Simulation summary

DFT-PBE run on Cd3Se2Te2Zn [Cmm2], +1% biaxial strain in (010), no Poisson relaxation finished: harmonic average of the effective mass of holes over crystal directions = 0.133 m_0, strain energy = 1.454 meV atom⁻¹, avg. in-plane stress (+ = tension) = 0.917 GPa
DFT-PBE run on chalcopyrite-type N2NaP (remark: doubtful) finished: harmonic average of the effective mass of holes over crystal directions = 1.520 m_0
MS2 run on TiO2 [Fd-3m], at 3 GPa (remark: doubtful) finished: harmonic average of the effective mass of holes over crystal directions = 1.366 m_0; vs experimental value: TiO2 (anatase, I41/amd) at ambient pressure: hole mass = 0.8 m_e
GLLB-SC run on MoTe4W, sheet, biaxially strained in plane by +0.8% finished: harmonic average of the effective mass of holes over crystal directions = 0.477 m_0
DFT (LDA) run on orthorhombic BaO3Ti, +2.4% biaxial strain in (001), no Poisson relaxation finished: harmonic average of the effective mass of holes over crystal directions = 1.253 m_0
DFT-PBE run on AlIn3O6 [R3], sheared by +5.4% between the [1-100] and [0001] axes (remark: doubtful) finished: harmonic average of the effective mass of holes over crystal directions = 2.504 m_0
WC run on H2NbO6Ta [R-3] finished: harmonic average of the effective mass of holes over crystal directions = 0.760 m_0
DFT-r2SCAN run on W2SSe3, sheet, +1.6% uniaxial strain in its plane, at right angles to a shortest lattice vector, other dimensions held finished: harmonic average of the effective mass of holes over crystal directions = 0.408 m_0, strain energy = 3.130 meV atom⁻¹, 2D uniaxial stress σ (positive in tension) = 2.045 N/m
DFT-r2SCAN run on rock-salt SrTe [Fm-3m], -1.6% biaxial strain in the (001) plane finished: harmonic average of the effective mass of holes over crystal directions = 0.373 m_0, strain energy = 6.077 meV atom⁻¹, avg. in-plane stress (+ = tension) = -1.614 GPa
DFT-PBEsol run on AgAu3O2 [R-3m], biaxially strained by +1.5% in the (0001) plane finished: harmonic average of the effective mass of holes over crystal directions = 0.299 m_0, strain energy = 1.313 meV atom⁻¹, avg. in-plane stress (+ = tension) = 0.767 GPa
GLLB-SC run on Al3As4Ga [Cm], sheared by +4.5% between the [001] and [010] axes finished: harmonic average of the effective mass of holes over crystal directions = 0.282 m_0
DFT-r2SCAN run on cuprite Cu2O, biaxially strained by +2.4% in the (001) plane finished: harmonic average of the effective mass of holes over crystal directions = 0.526 m_0, strain energy = 2.477 meV atom⁻¹, avg. in-plane stress (+ = tension) = 1.021 GPa; vs experimental value: unstrained Cu2O (cuprite, Pn-3m): hole mass = 0.58 m_e
GFN1-xTB (tight binding) run on Mo2S3Se [P3m1], -3% strain applied along the [0001] axis (remark: doubtful: it relaxed to a cell whose proportions differ from the given one's by over 8%) finished: harmonic average of the effective mass of holes over crystal directions = 1.033 m_0, strain energy = 4.821 meV atom⁻¹, uniaxial stress σ (positive in tension) = -3.025 GPa
DFT-PBE run on Ba2InNbO6 [P4/mmm] (remark: doubtful: the gap is so narrow that the bands may be inverted) finished: harmonic average of the effective mass of holes over crystal directions = 0.664 m_0
DFT-PBEsol run on GeO7SiY2 [Cm] finished: harmonic average of the effective mass of holes over crystal directions = 2.857 m_0
GLLB-SC run on ZnSnO2 [P4mm], at 1.5 GPa (remark: doubtful) finished: harmonic average of the effective mass of holes over crystal directions = 0.906 m_0
DFT-PBE run on Mg3HgSTe3 [Pmm2], -0.5% uniaxial strain along [100] finished: harmonic average of the effective mass of holes over crystal directions = 0.328 m_0
DFT-PBEsol run on S6Sn2Zr [C2/m], biaxially strained by -0.75% in the (001) plane finished: harmonic average of the effective mass of holes over crystal directions = 1.064 m_0
DFT-PBE run on Al2LaO6Sc [I-42m] finished: harmonic average of the effective mass of holes over crystal directions = 1.047 m_0
LDA (VWN) run on GaN [P63/mmc] (remark: doubtful) finished: harmonic average of the effective mass of holes over crystal directions = 1.659 m_0; vs experimental value: GaN (wurtzite, P63mc): hole mass = 0.8 m_e (approximate)
DFT-PBE run on NaLiB2H8 [Amm2] finished: harmonic average of the effective mass of holes over crystal directions = 1.387 m_0
DFT-PBEsol run on GaS, sheet (remark: doubtful) finished: harmonic average of the effective mass of holes over crystal directions = 3.452 m_0
DFT-PBEsol run on Br2Cl3Cs5 [Cmmm], +1% strain applied along the [010] axis finished: harmonic average of the effective mass of holes over crystal directions = 1.206 m_0, strain energy = 0.218 meV atom⁻¹, uniaxial stress σ (positive in tension) = 0.232 GPa
DFT-PBEsol run on AsGa4P2Sb [I-4], biaxially strained by -0.8% in the (110) plane finished: harmonic average of the effective mass of holes over crystal directions = 0.129 m_0, strain energy = 1.533 meV atom⁻¹, avg. in-plane stress (+ = tension) = -1.244 GPa
GLLB-SC run on Mo3O12W, sheet, biaxially strained in plane by +2% (remark: doubtful) finished: harmonic average of the effective mass of holes over crystal directions = 1.680 m_0
DFT-PBEsol run on CdSSe4 [Pmn21] finished: harmonic average of the effective mass of holes over crystal directions = 0.544 m_0
DFT (LDA) run on Mg2O6SiTi [R3], -3% strain applied along the [1-100] axis finished: harmonic average of the effective mass of holes over crystal directions = 1.514 m_0
DFT-PBE run on GeO4Ti [Pmn21], constrained to the SnGeO4 lattice finished: harmonic average of the effective mass of holes over crystal directions = 1.708 m_0
optB88-vdW run on ZnSiSe3 [Cm], at 2 GPa finished: harmonic average of the effective mass of holes over crystal directions = 0.496 m_0
DFT-PBEsol run on α-GaO4P [P3121] (remark: doubtful: the differences between the cells may be largely numerical noise or rounding) finished: harmonic average of the effective mass of holes over crystal directions = 6.258 m_0
AM05 run on AlBN4Sc2 [Cm] (remark: doubtful) finished: harmonic average of the effective mass of holes over crystal directions = 0.910 m_0
DFT-r2SCAN run on Ba2SrTi3O9 [Cm], -0.5% biaxial strain in the (001) plane (remark: doubtful) finished: harmonic average of the effective mass of holes over crystal directions = 1.202 m_0